LaZrZn4 (P6/mmm) | DFT (r2SCAN) | ħω_p (intraband, unscreened) 3.18 eV | unscreened plasma energy (minimum over polarisation directions) 1.27 eV | lowest bulk plasmon energy 13.08 eV | α_s (opaque sample) 45 % | luminous transmittance of a 10 nm thick film 26 % | spectral width of the hyperbolic regime 0.00 eV
PtAsSe4 (C2/m) | r2SCAN+rVV10 | occupation n_5d per Pt atom 8.4 | occupied Pt 5d band center relative to the Fermi level -4.48 eV | occupation n_4s per As atom 1.8 | occupied As 4s band center relative to the Fermi level -11.15 eV | occupation n_4p per As atom 2.8 | occupation n_4p per Se atom 4.3
GdCrB4 (Pbam) | DFT (r2SCAN) | Cr quadrupolar coupling magnitude 9.06 MHz | maximum chromium nuclear quadrupole resonance (NQR) frequency 4.68 MHz
C8H6O5Pb (P2_1/c) | r2SCAN+rVV10 | m_e* at 9° from the (100) plane normal 1.0 m0 | electron effective mass along [010] 3.5 m0 | electron effective mass along a direction 9° from [001] 18 m0
BaLaAuSe3 (P2_1/m) | r2SCAN+rVV10 | energy separation between the two highest valence bands 0.42 eV
Ta2CoAs (Amm2) | DFT (r2SCAN) | occupation n_5d per Ta atom 4.1 | occupied Ta 5d band center relative to the Fermi level -2.88 eV | occupation n_3d per Co atom 7.8 | occupied Co 3d band center relative to the Fermi level -2.43 eV | occupation n_4s per As atom 1.4 | occupied As 4s band center relative to the Fermi level -13.17 eV
ordered Zr0.5Ti0.5Ta (F-43m) | DFT (r2SCAN) | average Bader volume of Zr 16.4 Å3 | average Bader volume of Ti 12.8 Å3 | average Bader volume of Ta 23.6 Å3
Au8Ga2Sn (C2/m), 119Sn Mössbauer spectrum | DFT (r2SCAN) | δ(Sn) relative to CaSnO3 or SnO2 2.24 mm/s | quadrupole splitting ΔE_Q of Sn -1.00 mm/s | tin electric field gradient (V_zz) 11.6 ×10²¹ V/m² | asymmetry parameter η of the Sn EFG tensor 0.53
Rb3Au3Cl8 (C2/c) | r2SCAN+rVV10 | elastic modulus c44 10.8 GPa | elastic modulus c55 9.0 GPa | elastic modulus c66 6.6 GPa | elastic modulus c15 -0.2 GPa | elastic modulus c25 -3.8 GPa | elastic modulus c35 0.1 GPa
BeSe2O5 (P-1) | r2SCAN+rVV10 | computed smallest valence-to-conduction band separation at the same k-point 3.79 eV
Co2Al5 (P63/mmc) | DFT (r2SCAN) | computed bandgap 0.0 eV
La3Fe (Cmcm) | DFT (r2SCAN) | E_form 0.2 eV/atom
Si (P21/m) | DFT (r2SCAN) | mean atomic volume 21 Å³ per atom [lab value: Si (Fd-3m): volume 20.02 Å³/atom (diffraction)]
Nb6MnIn (Pm-3) | DFT (r2SCAN) | occupation n_4d per Nb atom 4.3 | occupied Nb 4d band center relative to the Fermi level -1.94 eV | occupation n_3d per Mn atom 5.5 | occupied Mn 3d band center relative to the Fermi level -2.80 eV | occupation n_5s per In atom 1.0 | occupied In 5s band center relative to the Fermi level -6.75 eV
Ca2PtZn5 (Cmcm) | DFT (r2SCAN) | E_form -0.4 eV/atom
Sc5SbTe5 (C2/m), 121Sb Mössbauer spectroscopy | r2SCAN+rVV10 | Sb isomer shift relative to InSb 1.57 mm/s | signed quadrupole coupling constant (QCC) of Sb -1.34 mm/s | antimony electric field gradient (V_zz) 3.05 ×10²¹ V/m² | asymmetry parameter η of the Sb EFG tensor 0.10
NaZnCo2F8 (Cmmm) | hybrid DFT (HSE06) | computed smallest valence-to-conduction band separation at the same k-point 0.57 eV
Hf2Co3Ru (P6_3/mmc) | DFT (r2SCAN) | DOS(E_F) (with SOC) 0.71 per eV per atom | cohesive energy including spin-orbit coupling 5.66 eV/atom
Mg3Ag3AuZn2 (P-62m) | DFT (r2SCAN) | average Bader volume of Mg 6.2 Å3 | average Bader volume of Ag 23.4 Å3 | average Bader volume of Au 29.2 Å3 | average Bader volume of Zn 18.2 Å3
C6H2F4 (C2/c) | r2SCAN+rVV10 shifted to the HSE06 gap | index of refraction at 14° to the a-axis for a wavelength of 589 nm 1.43 | RI at 589 nm (along b) 1.83 | refractive index (589 nm, 38° from c) 1.86
Zr8Sb (I4/mmm) | DFT (r2SCAN) | absorption cross section per unit volume of a small sphere in water from 400 to 700 nm 14 μm²/μm³ | absorption cross section per unit volume of a small sphere in water from 700 to 1350 nm 4.4 μm²/μm³
Ni14CuZn (Amm2) | DFT (r2SCAN) | mean atomic volume 11 Å³ per atom
C20H36NiS8 (P-1) | r2SCAN+rVV10 | band center ε_3p − E_VBM of occupied S states -3.91 eV
Sc2MgPt4In (P4/mmm) | DFT (r2SCAN) | NN Mg–Pt separation 2.79 Å | NN Sc–Pt separation 2.79 Å | NN Pt–In separation 2.84 Å
BaPtAuAs2 (P4/nmm) | DFT (r2SCAN) | occupation n_5p per Ba atom 6.0 | occupied Ba 5p band center relative to the Fermi level -13.29 eV | occupation n_5d per Pt atom 9.0 | occupied Pt 5d band center relative to the Fermi level -3.70 eV | occupation n_5d per Au atom 9.7 | occupied Au 5d band center relative to the Fermi level -4.43 eV
MgCo2Cl6 (C2/m) | r2SCAN+U+rVV10 shifted to the HSE06 gap | n_c(589 nm) 1.76 | refractive index along a* (λ = 589 nm) 1.78 | RI at 589 nm (along b) 1.78
Hf5Ge2Sb2 (Cmce) | DFT (r2SCAN) | closest Ge–Ge contact distance 2.73 Å | NN Hf–Ge separation 2.75 Å | NN Hf–Sb separation 2.89 Å
Ba2Si3O8 (P2_1) | DFT (r2SCAN) | ∂E_g/∂p 62.4 meV/GPa | computed band gap volume deformation potential -3.89 eV | computed a_V (lowest direct gap) -3.89 eV | bulk modulus 62.3 GPa
Y6PN2S2 (C2/m) | DFT (r2SCAN) | sulfur electric field gradient (V_zz) 2.12 ×10²¹ V/m² | asymmetry parameter η of the S EFG tensor 0.32 | S quadrupolar coupling magnitude 3.56 MHz | maximum sulfur nuclear quadrupole resonance (NQR) frequency 1.81 MHz
NiAsS (P2_13) | DFT (r2SCAN) | absorption cross section per unit volume of a small sphere in water from 400 to 700 nm 10 μm²/μm³ | absorption cross section per unit volume of a small sphere in water from 700 to 1350 nm 6.0 μm²/μm³
Ta2MoCo (Fm-3m) | DFT (r2SCAN) | Ta 5d PDOS at E_F (states/eV/Ta atom) 0.56 | Mo 4d PDOS at E_F (states/eV/Mo atom) 0.40 | Co 3d PDOS at E_F (states/eV/Co atom) 0.29
NbSn (Cmcm) | DFT (r2SCAN) | CIE 1976 lightness 77 | a* 0.00 | b* 3 | CIELAB chroma 3